HfSiO₄ (Fmmm, #69), +2.4% biaxial strain parallel to (100), zero out-of-plane strain / PBEsol / mean nearest-neighbour distance: 1.744 angstrom / shortest Hf–neighbor distance in the first coordination shell: 1.930 angstrom / longest Hf bond length in the first coordination shell: 1.966 angstrom
In2CuSn (P3m1) / PBEsol / density of states N(E) averaged over approximately E_F ± 0.2 eV: 0.458 states/eV per atom / mean Fermi velocity ⟨v_F⟩: 9.496 10⁵ m/s
La (Im-3m) / PW91 / density of states N(E) averaged over approximately E_F ± 0.2 eV: 2.808 states/eV per atom / mean Fermi velocity ⟨v_F⟩: 3.115 10⁵ m/s
MoSeTe (P-6m2), +2.4% biaxial strain in the (0001) plane / GW (G0W0@LDA) (remark: doubtful) / computed band gap: 0.5 eV
Sn₂LuRbO₆ (Amm2, #38), at a pressure of 1.5 GPa / r²SCAN / computed smallest direct gap: 2.901 eV
ordered Cd₀.₅Mg₀.₅Te₀.₈₇₅Se₀.₁₂₅ (P3m1, #156) / PET-OMat-S (machine-learned potential) / E_f: -0.7 eV per atom
Sr₃SiS (P3m1, #156) / r2SCAN+SOC / computed band gap: 0.8 eV
1T-NbTe₂ (P3̄m1, #164) / rev-vdW-DF2 / elastic constant C13: 18.38 GPa / elastic constant C33: 39.34 GPa / elastic constant C44: 17.78 GPa / Poisson's ratio (Voigt–Reuss–Hill average): 0.229
ordered Ga₀.₅Al₁.₅O₃ (R3, #146), under biaxial strain of +2.4% in the (0001) plane / PBE+D3 / conduction-band effective mass: 0.34 m₀
MoVCl₆ (P3̄1m, #162) / rVV10 / volume: 24 Å³/atom
hcp Mg (P6₃/mmc, #194) / PBE / volume: 23 Å³/atom; vs expt.: volume = 23.79 Å³/atom (diffraction)
NbScO₄ (I4̄m2, #119) / SevenNet-l3i5 (machine-learned potential) / E_f: -3.0 eV per atom